First-principles data

r2SCAN+rVV10 predicts that substitutional Br on the I site (BrI) (site 1 of 2) in CoI3 [C2/m, No. 12] (sublattice concentration 1/24) has an a-axis length of 6.638 angstrom, a b of 11.45 angstrom, a lattice constant c of 6.792 angstrom, a ⟨d⟩ from the doped site to its 2 NNs of 2.445 angstrom and a relative change in mean atomic volume of -0.551 %. r²SCAN gives substitutional Mg on the Ge site (MgGe) in A15 Mo3Ge (sublattice concentration 1/8) an a-axis length of 4.942 angstrom, a ⟨d⟩ from the doped site to its 12 NNs of 2.785 angstrom and a relative change in mean atomic volume of 0.491 %. r²SCAN predicts that substitutional Ge on the Si site (GeSi) (5-fold site) in SrNiSi3 [I4mm, No. 107] (sublattice concentration 1/27) has an a-axis length of 4.178 angstrom, a lattice constant c of 9.796 angstrom, a ⟨d⟩ from the doped site to its 5 NNs of 2.598 angstrom and a relative change in mean atomic volume of 0.425 %. PBEsol gives TiBi4 [C2/c, No. 15] an a-axis length of 9.217 angstrom, a b of 13.41 angstrom and a lattice constant c of 5.779 angstrom. r²SCAN predicts that pyrite-type GeN2 has an a-axis length of 4.678 angstrom. When GeN2 (Pa-3) is measured, a = 4.67 Å. HSE06 gives La3Au3Sb4 [I-43d, No. 220] an a-axis length of 10.17 angstrom. rVV10 gives substitutional Ge on the Ga site (GeGa) (site 3 of 4) in ordered GaTe0.5Se0.5 [P-1, No. 2] (sublattice concentration 1/16) an a-axis length of 4.042 angstrom, a b of 6.931 angstrom, a lattice constant c of 16.96 angstrom, a ⟨d⟩ from the doped site to its 4 NNs of 2.630 angstrom and a relative change in mean atomic volume of 0.386 %. r²SCAN gives Cd substituting for Fe in B2 CoFe [Pm-3m] (1 in 16) an a-axis length of 2.855 angstrom, a ⟨d⟩ from the doped site to its 8 NNs of 2.570 angstrom and a relative change in mean atomic volume of 1.755 %. r²SCAN gives SnGe2STe2 [P3m1, No. 156] an a-axis length of 4.153 angstrom and a lattice constant c of 10.94 angstrom. r²SCAN gives V4W3Cr [P4/mmm] an a-axis length of 3.031 angstrom, a lattice constant c of 12.11 angstrom, a crystallographic density Dx of 12.06 g cm⁻³, an average distance from each atom to its closest neighbor of 2.611 angstrom and a minimum distance between any two atoms of 2.565 angstrom. r²SCAN gives substitutional Co on the Si site (CoSi) (site 1 of 3) in Nb5Si3 (pentaniobium trisilicide) [Fmmm, No. 69] (sublattice concentration 1/12) an a-axis length of 9.307 angstrom, a b of 9.315 angstrom, a lattice constant c of 11.85 angstrom, a ⟨d⟩ from the doped site to its 10 NNs of 2.755 angstrom and a relative change in mean atomic volume of -0.271 %. r²SCAN predicts that TiCo [Pnma, No. 62] has an a-axis length of 5.223 angstrom, a b of 4.092 angstrom, a lattice constant c of 4.860 angstrom, a crystallographic density Dx of 6.830 g cm⁻³, an average distance from each atom to its closest neighbor of 2.370 angstrom and a minimum distance between any two atoms of 2.370 angstrom.